When CrB-type YSi is calculated with PET-OMAD-S (machine-learned potential), the volume is 21.0 Å³/atom.
When Sr₂Au₂AsPO₈ in No. 38 is calculated with r2SCAN, the volume is 14.8 Å³/atom.
We ran SevenNet-l3i5+D3(BJ) (machine-learned potential) on MgCd₅S₆ in No. 146 and found that its volume is 24.7 Å³/atom.
Experimentally, unstrained CaCO3 (R-3c) has a volume of 12.24 Å³/atom (diffraction). We ran LDA on calcite CaCO3 in R-3c (+2.25% biaxial strain in the (10-10) plane) and found that its volume is 11.9 Å³/atom.
We ran r²SCAN+D3(BJ) on HfSn₂Te₆ in No. 164 (+2% (0001) biaxial strain) and found that its volume is 32.7 Å³/atom.
When BaAuAl₂Ge in No. 107 is calculated with HSE06, the volume is 22.3 Å³/atom.
We ran HSE06 on Cu₂InGaS₄ in No. 82 and found that its volume is 20.2 Å³/atom.
We ran PET-MAD-S 1.6 (machine-learned potential) on In₂Al₄AsPSb₄ in No. 8 and found that its volume is 28.5 Å³/atom.
We ran PBEsol on Ti8Mo2NiPt in I4/mmm and found that its volume is 15.3 Å³/atom.
We ran r2SCAN on Ba2Au in Cmce and found that its volume is 50.7 Å³/atom.
We ran r²SCAN+rVV10 on YAuNi in No. 74 and found that its volume is 17.7 Å³/atom.
When Al₄P₃As in No. 115 (+0.8% strain applied along the [100] axis) is calculated with revTPSS, the volume is 21.2 Å³/atom.
We ran r2SCAN on MgZn₂S₃ in No. 156 (+0.5% (0001) biaxial strain) and found that its volume is 20.7 Å³/atom.
We ran r2SCAN on Mg3Cd2ZnTe6 in P3m1 and found that its volume is 33.4 Å³/atom.
We ran MACE-MPA-0 (machine-learned potential) on SrCaAuAs in No. 216 and found that its volume is 26.2 Å³/atom.
When Ca2La2CuAgP4 in Cm is calculated with HSE12, the volume is 24.5 Å³/atom.
We ran r2SCAN on Sc₂ZrRu₃Si₃ in No. 38 and found that its volume is 15.5 Å³/atom.
We ran AM05 on Sr2Zn3CdO6 in C2 and found that its volume is 13.0 Å³/atom.
In the lab, CdO (Fm-3m) shows a volume of 12.95 Å³/atom (diffraction). We ran r²SCAN+D3(BJ) on CdO in No. 225 and found that its volume is 12.9 Å³/atom.
When Ta₄RhAu₃ in No. 139 is calculated with PBEsol, the volume is 16.4 Å³/atom.
When Mg₃CuO₄ in No. 221 is calculated with r2SCAN, the volume is 9.2 Å³/atom.
When Mg₃Y₃RhSi₂ in No. 189 is calculated with GAM, the volume is 20.7 Å³/atom.
When RbAcTe2 in P63/mmc is calculated with PBEsol, the volume is 42.1 Å³/atom.
We ran optB88-vdW on HfS₃ in No. 11 (-1.5% strain applied along the [010] axis) and found that its volume is 20.5 Å³/atom.